First-principles data

1. VWN2 (vanadium tungsten nitride) [P-3m1, No. 164]: SCAN density of states N(E) averaged over approximately EF ± 0.2 eV 0.485 states/eV per atom, average electron speed at the Fermi level 5.070 10⁵ m/s
2. In2GaP3 (indium gallium phosphide) [I-4m2, No. 119], -3% biaxial strain in the (001) plane: HSE06@PBE theoretical minimum direct band gap 1.673 eV
3. rock-salt titanium(IV) carbide: DFT (PBEsol) νH 0.216, polycrystalline P-wave velocity 10.19 km s⁻¹, transverse sound velocity vt of the polycrystalline aggregate 6.131 km s⁻¹, Debye temperature from elastic wave velocities 940.3 K, average electron speed at the Fermi level 5.642 10⁵ m/s [expt.: Poisson's ratio 0.19, longitudinal speed of sound 10.03 km/s (298 K), transverse speed of sound 6.1 km/s (ceramic, 96% dense, pulse-echo ultrasonic), Debye temperature 845 K (calorimetric)]
4. face-centered cubic aluminium: DFT (PBEsol) volume 16.2 Å³ per atom [expt.: volume 16.60 Å³/atom (diffraction)]
5. B2NP [P-4m2, No. 115]: GFN1-xTB (tight binding) lowest zone-center optical phonon frequency (negative if imaginary) 387.7 cm-1
6. GeSiO4 [Cmmm], on the lattice of SnSiO4: GW (G0W0 from PBEsol) theoretical band gap Eg 3.07 eV
7. Cs2Pb2ClBr5 [Fmm2, No. 42]: PBE0@PBE theoretical band gap Eg 3.03 eV
8. Ga4As3Sb [Cm, No. 8], on the lattice of In4As3Sb: DFT (PBEsol) mean NN distance 2.641 angstrom, mean Ga-site bond distance (CN = 4) 2.686 angstrom
9. InGaTe2 [I222], +1% biaxial strain in the (010) plane: DFT (PBEsol) strain energy Es 0.977 meV per atom, average in-plane normal stress (+ tensile, − compressive) 0.572 GPa
10. InAgTe2 [P-421m], +4.5% biaxial strain in the (100) plane, other dimensions held: r2SCAN meta-GGA theoretical band gap Eg 0.00 eV [expt.: unstrained InAgTe2 (I-42d): band gap 0.96 eV]
11. ZrTiNb4N6 (zirconium titanium niobium nitride) [C2, No. 5], +0.8% biaxial strain in the (001) plane: r2SCAN meta-GGA density of states N(E) averaged over approximately EF ± 0.4 eV 0.365 states/eV per atom, strain energy Es 1.862 meV per atom, average in-plane normal stress (+ tensile, − compressive) 3.531 GPa
12. caesium lead iodide (CsPbI3) [I4/mcm, No. 140], +3.6% uniaxial strain along [100], other dimensions held: AM05 electron effective mass m* 0.19 m_0
13. intermetallic V4Zn5 [I4/mmm, No. 139], +1.6% biaxial strain in the (001) plane, other dimensions held: DFT-LDA density of states N(E) averaged over approximately EF ± 0.2 eV 0.651 states/eV per atom, strain energy Es 7.126 meV per atom, average in-plane normal stress (+ tensile, − compressive) 5.428 GPa
14. In3Ga5N8 (indium gallium nitride) [Pm, No. 6]: GFN1-xTB (tight binding) (remark: without LO-TO splitting) highest-frequency Γ mode without LO–TO splitting 471 cm-1
15. RuMoCN [P3m1, No. 156]: r2SCAN meta-GGA lattice parameter a 2.871 angstrom, cell parameter along the c axis 11.30 angstrom, mass per unit volume 9.179 g cm⁻³, mean NN distance 2.102 angstrom
16. L21 YbAu2In, +1.5% biaxial strain in the (111) plane: TPSS (remark: 4f levels left out) theoretical band gap Eg 0.00 eV
17. AgCuAs2S2 [Pmn21, No. 31], -0.5% biaxial strain in the (001) plane: MACE-MPA-0 (machine-learned potential) strain energy Es 0.145 meV per atom, average in-plane normal stress (+ tensile, − compressive) -0.210 GPa
18. PbSc2B2S7 [R32]: DFT (PBEsol) (remark: doubtful: it includes the strain energy of another functional's geometry) enthalpy of formation -0.84 eV/atom
19. InGaPAs [R3m, No. 160], -2.4% biaxial strain in the (0001) plane: DFT-LDA lowest zone-center optical phonon frequency (negative if imaginary) 50.74 cm-1
20. beta-titanium: DFT (PBE) density of states N(E) averaged over approximately EF ± 0.2 eV 2.311 states/eV per atom, average electron speed at the Fermi level 2.950 10⁵ m/s
21. LaRe2SiC [Cmcm, No. 63]: DFT (PBEsol) mass per unit volume 11.33 g cm⁻³, mean NN distance 2.232 angstrom, lattice parameter a 4.051 angstrom, b-axis lattice constant 10.90 angstrom, cell parameter along the c axis 7.320 angstrom, mean La-site bond distance (CN = 4) 2.769 angstrom
22. rutile-type zirconium oxide [P42/mnm, No. 136]: TPSS (remark: doubtful: it includes the strain energy of another functional's geometry) enthalpy of formation -3.45 eV/atom [expt.: ZrO2 (phase not stated): formation enthalpy -1097 kJ/mol, or -3.79 eV/atom (298 K)]
23. HfAuTeSe [R3m], at 8 GPa: DFT (PBEsol) volume 20.4 Å³ per atom
24. SrAg2As2 (strontium silver arsenide) [I4/mmm, No. 139]: DFT (PBE) enthalpy of formation -0.46 eV/atom
25. intermetallic AuCuAl4 [I422, No. 97]: r2SCAN meta-GGA density of states N(E) averaged over approximately EF ± 0.2 eV 0.317 states/eV per atom
26. LaFeS3 [Pm-3m]: HSE03 maximum atom-resolved spin moment 3.806 μB
27. 3R-WS2 [R3m]: GW (G0W0 from PBEsol) theoretical band gap Eg 1.36 eV [expt.: optical gap 2.07 eV (3R)]
28. MgSnGe2O4 [I4mm]: DFT-LDA enthalpy of formation -1.57 eV/atom
29. PdNi [R-3m]: DFT (PBE) volume 13.3 Å³ per atom
30. intermetallic Fe3Ga [Fm-3m, No. 225], on the lattice of Fe3Si: SCAN total magnetic moment per atom 1.73 μ_B/atom
31. γ-TiCu [P4/nmm, No. 129], at 6 GPa: DFT (PBEsol) volume 13.3 Å³ per atom [expt.: TiCu (P4/nmm) at ambient pressure: volume 14.22 Å³/atom (diffraction)]
32. WMo2 [Fmmm], +4.5% uniaxial strain along [001]: DFT (PBEsol) theoretical band gap Eg 0.00 eV